Simulation summary

Within r2SCAN+rVV10, CF2 adsorbed on fluorinated rutile TiO2(110), with 5.2 terminal F and 5.2 bridging F per nm² (coverage 0.87 per nm², reacted: CF4 (with F2 from the surface, unbound)) (remark: not checked against measurements; electrons probably enter the slab's conduction band, so it's sensitive to the cell and method; depends on the slab's thickness; the surface is metastable, as it has a lower form; other products may be lower) is found to have a ΔE_ads, reactive, from the gas phase (exothermic < 0) of -1.54 eV.
CaCu5-type Cu5Y was studied in r2SCAN, where its a-axis lattice constant equals 4.994 Å and its lattice constant c equals 4.037 Å. When it is measured, a = 4.984, c = 4.117 Å (diffraction).
atomically smooth, adsorbate-free Si-terminated PtSi(100) with the MnP structure (termination with the outermost layer 0.81 Å above the (Si) layer beneath it, primitive surface unit cell) was studied in PBEsol + spin-orbit coupling + Boltzmann transport (remark: the same calculation in r2SCAN missed its lab check on pure metals), where its drift-momentum loss fraction 1 − p on electron scattering (specular = 0) equals 0.157, its resistivity size-effect coefficient per surface, Δρ × t, thick-film limit, average over current directions equals 4.86 μΩ cm nm, its excess resistivity × film thickness per surface, thick-film limit, for current flow along [010] equals 7.06 μΩ cm nm, its excess resistivity × film thickness per surface, thick-film limit, for current flow along [001] equals 2.58 μΩ cm nm, its 1 - p, unrelaxed (0 for a specular surface) equals 0.181 and its fully diffuse value of one surface's contribution to (ρ − ρ0)d in a thick film equals 30.91 μΩ cm nm.
Within r2SCAN+rVV10, the reaction MeOH → OMe* + H* (dissociative adsorption) on bare siloxane-terminated α-quartz SiO2(0001) (simulation cell of area 1.44 nm²) (remark: the saddle covers only part of the step; the saddle may be that of another motion; so low a frequency is only rough) is found to have a lower bound on the imaginary frequency of the transition state of 46 cm⁻¹.
Within scalar-relativistic r2SCAN, a pair of neutral He and W atoms in vacuum (for the lowest-energy unrestricted determinant found) is found to have a S² expectation value at an internuclear distance of 0.1 Å of 6.02, a S² expectation value at an internuclear distance of 0.125 Å of 6.02, a S² expectation value at an internuclear distance of 0.15 Å of 6.02, a S² expectation value at an internuclear distance of 0.2 Å of 6.02, a S² expectation value at an internuclear distance of 0.25 Å of 6.03 and a S² expectation value at an internuclear distance of 0.3 Å of 6.03.
The band of the rock of BH3 bonded to Si (2 modes per cell) at the reacting site after the step B2H6(g) → BH3* + BH3(g) (at an adatom and the nearest rest atom (bare Si and bare Si)) on clean Si(111)-2×2 with adatoms (simulation cell of 1.5 nm²) was studied in r2SCAN+rVV10 (remark: the product may have lower forms), where its harmonic band position averaged over modes with intensities as weights equals 589 cm⁻¹ and its harmonic wavenumber after deuteration (H → D) equals 466 cm⁻¹.
An N atom (in C4H12NSi; bonded to 2 C and Si; accepting an H bond from N) of the adsorbed product of the step N-H* + SiMe2(NMe2)2 → N-SiMe2(NMe2)* + HNMe2 on β-Si3N4 (0001) facet functionalized with NH2 at 6.0/nm² and NH at 6.0/nm² (adsorbate coverage of 0.67 per nm²) was studied in PBEsol ΔSCF on r2SCAN+rVV10 geometries (remark: its lab check passed, but had no case like this; the product may have lower forms), where its N 1s binding energy (referenced to the vacuum level of the adsorbate-free surface, calibrated to one measured line) equals 402.81 eV and its N 1s relative binding energy (substrate line set to zero) equals 2.26 eV.
Within r2SCAN+rVV10, the reaction C(CH3)3* → H* + CH2C(CH3)2(g) (β-hydride elimination; the group's β H atom goes to a surface Ge atom that is two bonds from its site) at the two atoms of one dimer (Ge-C(CH3)3 and Ge-H) on otherwise clean Si(001)-(2×1) with all first-layer atoms being Ge (surface supercell of 2.36 nm²) (remark: not checked against measurements; a state with two lone dangling bonds may have a lower, spin-polarized form) is found to have an energy change of reaction up to the adsorbed products of 0.83 eV.
Within ωB97M-V//ωB97X-D3(BJ), Cl atom loss from gaseous SiOCl2 to form SiOCl (remark: not checked against measurements) is found to have a bond dissociation energy D_0 of 4.35 eV.
Within r2SCAN, Pca2₁ ZrO2 with 6.25% Nd on cation sites, compensated by vacancies on 1.56% of O sites ((001) growth plane, +2% biaxial strain, disorder represented by a single quasi-random Zr30Nd2O63 supercell) (remark: not checked against measurements) is found to have a unit-cell parameter a of 5.417 Å, a b of 5.198 Å and a c of 5.081 Å.
Within r2SCAN+rVV10, an MFM capacitor at V = 0 (film: Pca21 Hf0.5Zr0.5O2 (001), both electrodes: IrO2 (100) with O termination) (4 cation planes thick, ordered alloy, rutile IrO2 strained to fit the film, abrupt single-domain model, polarization counted from cubic fluorite, polarity named as it started, at the interface that the polarization points toward) (remark: not checked against measurements; the film distorted out of its phase; the film reconstructed here) is found to have a 2D density of Zr(film)···Ir(electrode) close contacts of 6.3 per nm², a minimum distance between Zr in the film and Ir in the electrode of 2.96 Å and an average Zr(film)–Ir(electrode) contact distance of 3.20 Å.
gaseous Sn(OiPr) (name: isopropoxotin) was studied in ωB97M-V//ωB97X-D3(BJ) (remark: not checked against measurements), where its AEA equals 0.92 eV.
gaseous Ru(CO)3(PH3) (name: tricarbonyl(phosphine)ruthenium) was studied in binary-encounter-Bethe (BEB) theory on Hartree-Fock orbitals with an ωB97M-V threshold (remark: not checked against measurements; Hartree-Fock's electronic state may differ from DFT's), where its electron-impact total ionization cross section (TICS) at 8 eV equals 0.0626 Å², its electron-impact total ionization cross section (TICS) at 10 eV equals 0.576 Å², its electron-impact total ionization cross section (TICS) at 12 eV equals 1.43 Å², its electron-impact total ionization cross section (TICS) at 15 eV equals 2.85 Å², its electron-impact total ionization cross section (TICS) at 20 eV equals 5.92 Å² and its electron-impact total ionization cross section (TICS) at 30 eV equals 11.4 Å².
Within rev-vdW-DF2, NHN on the (321) surface of molybdenum (remark: this method missed its lab check) is found to have a formation energy w.r.t. NH3(g) + H2(g) of -0.04 eV.
H_i in zinc-blende boron monophosphide (defects of charge -1 at 1 × 10²⁰ cm⁻³, no scattering by free electrons or holes) was studied in PBEsol (partly with r2SCAN force constants) + T-matrix and Boltzmann transport (remark: the same calculation in r2SCAN missed its lab check on dopants that give free carriers; from a small supercell, whose images affect the defect strongly), where its κL at 200 K equals 570 W/(m K), its κL at 400 K equals 227 W/(m K) and its κL at 600 K equals 148 W/(m K).
Within CCSD(T)//ωB97X-D3(BJ), the gas-phase dissociation AlHF2 → AlHF + F (remark: not checked against measurements) is found to have a bond dissociation energy D_0 of 6.83 eV.